First-principles data

Task: estimate the HSE06 hybrid DFT result for Cs8Cu16V7MoSe32 [P1].
Answer: calculated band gap 1.05 eV

Task: estimate the HSE06 hybrid DFT result for BaO8P2Th [C2/c].
Answer: calculated band gap 7.50 eV

Q: What does HSE06 hybrid DFT give for uzonite (tetraarsenic pentasulfide)?
A: The calculated band gap is 2.52 eV.

Q: What does HSEsol give for scheelite-type BaMoO4 [I41/a]?
A: The calculated band gap is 5.73 eV.
In the lab, BaMoO4 (I41/a) shows an optical gap of 4.3 eV (scheelite, powder, solid-state synthesis at 900 C, crystallite size 154 nm, UV-Vis absorption).

Task: estimate the r²SCAN+rVV10 result for PrIrCl [R$\bar{3}$m, #166] (remark: 4f levels left out).
Answer: calculated band gap 0.00 eV

Task: estimate the TASK result for ZnBeGe$_2$N$_4$ [Pc, #7].
Answer: calculated band gap 3.65 eV

Q: What does r²SCAN+rVV10 give for Ba$_3$Sb$_2$S$_7$ [C2/c, #15]?
A: The calculated band gap is 2.15 eV.

Task: estimate the DFT (PBEsol) result for CaPt$_4$Ga$_2$ [P4$_2$/mnm, #136].
Answer: calculated band gap 0.00 eV

Q: What does HSE06+D3 give for beta-lead tellurite?
A: The calculated band gap is 3.77 eV.

Task: estimate the HSE06 hybrid DFT result for Cu2ZnSnS4 [Pmn21].
Answer: calculated band gap 1.22 eV

Task: estimate the r2SCAN meta-GGA result for ZrMnFe [Cmcm, #63].
Answer: calculated band gap 0.00 eV

Task: estimate the G0W0 with spin-orbit coupling result for Sr5Nb4O15 [P-3c1].
Answer: calculated band gap 4.75 eV
Experimentally, it has a band gap of 4.04 eV (powder, diffuse reflectance onset).

Q: What does DD-RSH-CAM with spin-orbit coupling give for Bi$_3$SbS$_6$ [P2$_1$/m, #11]?
A: The calculated band gap is 1.21 eV.

Q: What does HSE06 hybrid DFT give for ZnTiNb$_2$O$_8$ [P2, #3]?
A: The calculated band gap is 4.19 eV.

Task: estimate the HSE06 hybrid DFT result for CuC2N3H2 [P-1].
Answer: calculated band gap 3.62 eV

Task: estimate the HSE06 hybrid DFT result for thulium disilicate [C2/m, #12] (remark: 4f levels left out).
Answer: calculated band gap 6.64 eV

Q: What does r²SCAN+rVV10 give for Ba$_2$LuSbO$_6$ [Fm$\bar{3}$m, #225]?
A: The calculated band gap is 4.42 eV.

Task: estimate the HSE06 hybrid DFT result for Ca3MgSn2O8 [C2/c].
Answer: calculated band gap 3.54 eV

Q: What does HSE06 hybrid DFT give for HfV$_2$O$_6$ [C2/m, #12]?
A: The calculated band gap is 2.97 eV.

Q: What does HSE06 hybrid DFT give for Pr$_{15}$BiI$_{16}$O$_{80}$ [C2, #5] (remark: 4f levels left out)?
A: The calculated band gap is 3.18 eV.

Task: estimate the HSE06 hybrid DFT result for ordered BeTe$_{0.75}$Se$_{0.25}$ [I$\bar{4}$2m, #121].
Answer: calculated band gap 2.74 eV

Task: estimate the r2SCAN meta-GGA result for Ti2VO5 [Cmcm].
Answer: calculated band gap 0.00 eV

Q: What does HSE06 hybrid DFT give for AgNbO3 [Cmcm]?
A: The calculated band gap is 2.36 eV.
Experimentally, AgNbO3 (phase not stated) has a band gap of 2.8 eV (approximate).

Q: What does an optimally tuned hybrid with spin-orbit coupling give for K$_2$Ga$_4$O$_7$ [P$\bar{3}$1m, #162]?
A: The calculated band gap is 6.09 eV.

Q: What does DD-r²SCANH with spin-orbit coupling give for alpha-quartz GeO2 [P3221]?
A: The calculated band gap is 7.51 eV.
In experiments on GeO2 (P3221), the band gap is 6.6 eV (hexagonal, quartz type).

Q: What does HSE06 hybrid DFT give for K$_4$ThO$_4$ [P$\bar{4}$2$_1$c, #114]?
A: The calculated band gap is 3.70 eV.

Task: estimate the DD-RSH-CAM with spin-orbit coupling result for InAsS4 [I-4].
Answer: calculated band gap 3.76 eV

Task: estimate the r2SCAN meta-GGA result for Tb$_5$Ag$_2$Bi [I4/mcm, #140] (remark: 4f levels left out).
Answer: calculated band gap 0.00 eV

Task: estimate the HSE06 hybrid DFT result for Al$_{31}$SbN$_{32}$ [P$\bar{4}$3m, #215].
Answer: calculated band gap 0.83 eV

Q: What does HSE06 hybrid DFT give for barium chloroiodide [P4/nmm, #129]?
A: The calculated band gap is 4.59 eV.

Task: estimate the DD-r²SCANH with spin-orbit coupling result for ordered ZnSe$_{0.8}$S$_{0.2}$ [I$\bar{4}$m2, #119].
Answer: calculated band gap 2.84 eV
In experiments on ZnSe0.8S0.2 (P63mc), the band gap is 2.84 eV (nanostructure, UV-vis absorption edge).

Q: What does r²SCANh give for MgHf$_3$N [Pm$\bar{3}$m, #221]?
A: The calculated band gap is 0.00 eV.